La3SnS2 in Immm; r²SCAN+rVV10 (remark: metallic, and in good metals electrons carry most of the heat); bulk over shear modulus: 1.79; longitudinal sound speed: 4.52 km/s; transverse sound speed: 2.56 km/s; mean sound speed: 2.84 km/s; Debye temperature: 277 K; minimum lattice thermal conductivity: 0.57 W/(m K)
cesium hexafluoronickelate(IV) in Fm-3m; r²SCAN+U; bulk over shear modulus: 2.59; longitudinal sound speed: 2.68 km/s; transverse sound speed: 1.35 km/s; mean sound speed: 1.52 km/s; Debye temperature: 168 K; minimum lattice thermal conductivity: 0.41 W/(m K)
ZnNbF6 in P-1; DFT (r2SCAN); bulk over shear modulus: 1.13; longitudinal sound speed: 3.26 km/s; transverse sound speed: 2.08 km/s; mean sound speed: 2.29 km/s; Debye temperature: 285 K; minimum lattice thermal conductivity: 0.72 W/(m K)
HfCr6P4 in P-6m2; DFT (r2SCAN) (remark: metallic, and in good metals electrons carry most of the heat); bulk over shear modulus: 1.26; longitudinal sound speed: 6.31 km/s; transverse sound speed: 3.92 km/s; mean sound speed: 4.32 km/s; Debye temperature: 543 K; minimum lattice thermal conductivity: 1.4 W/(m K)
potassium fluoride in Fm-3m; DFT (r2SCAN); bulk over shear modulus: 1.95; longitudinal sound speed: 4.82 km/s; transverse sound speed: 2.66 km/s; mean sound speed: 2.96 km/s; Debye temperature: 332 K; minimum lattice thermal conductivity: 0.80 W/(m K); vs experiment: longitudinal speed of sound = 4.641 km/s (298 K), transverse speed of sound = 2.587 km/s (298 K), Debye temperature = 336 K (cubic)
BaMgPdZn2 in Imm2; DFT (r2SCAN) (remark: metallic, and in good metals electrons carry most of the heat); bulk over shear modulus: 2.75; longitudinal sound speed: 3.50 km/s; transverse sound speed: 1.73 km/s; mean sound speed: 1.94 km/s; Debye temperature: 204 K; minimum lattice thermal conductivity: 0.48 W/(m K)
Ba2Pt6GeSi in C2/m; DFT (r2SCAN) (remark: metallic, and in good metals electrons carry most of the heat); bulk over shear modulus: 3.13; longitudinal sound speed: 3.71 km/s; transverse sound speed: 1.76 km/s; mean sound speed: 1.98 km/s; Debye temperature: 212 K; minimum lattice thermal conductivity: 0.52 W/(m K)
Y4NiAl12 in Im-3m; DFT (r2SCAN) (remark: metallic, and in good metals electrons carry most of the heat); bulk over shear modulus: 1.22; longitudinal sound speed: 6.84 km/s; transverse sound speed: 4.28 km/s; mean sound speed: 4.71 km/s; Debye temperature: 531 K; minimum lattice thermal conductivity: 1.2 W/(m K)
Sc6BS5 in C2/m; DFT (r2SCAN) (remark: metallic, and in good metals electrons carry most of the heat); bulk over shear modulus: 1.42; longitudinal sound speed: 7.49 km/s; transverse sound speed: 4.51 km/s; mean sound speed: 4.99 km/s; Debye temperature: 574 K; minimum lattice thermal conductivity: 1.4 W/(m K)
BaIr2GeB in I4mm; DFT (r2SCAN) (remark: metallic, and in good metals electrons carry most of the heat); bulk over shear modulus: 1.61; longitudinal sound speed: 4.06 km/s; transverse sound speed: 2.37 km/s; mean sound speed: 2.62 km/s; Debye temperature: 290 K; minimum lattice thermal conductivity: 0.67 W/(m K)
Ca3In2Al in Cmmm; DFT (r2SCAN) (remark: metallic, and in good metals electrons carry most of the heat); bulk over shear modulus: 1.62; longitudinal sound speed: 4.30 km/s; transverse sound speed: 2.50 km/s; mean sound speed: 2.77 km/s; Debye temperature: 274 K; minimum lattice thermal conductivity: 0.57 W/(m K)
Hf3TiRh2 in P4mm; DFT (r2SCAN) (remark: metallic, and in good metals electrons carry most of the heat); bulk over shear modulus: 2.45; longitudinal sound speed: 4.48 km/s; transverse sound speed: 2.30 km/s; mean sound speed: 2.58 km/s; Debye temperature: 294 K; minimum lattice thermal conductivity: 0.74 W/(m K)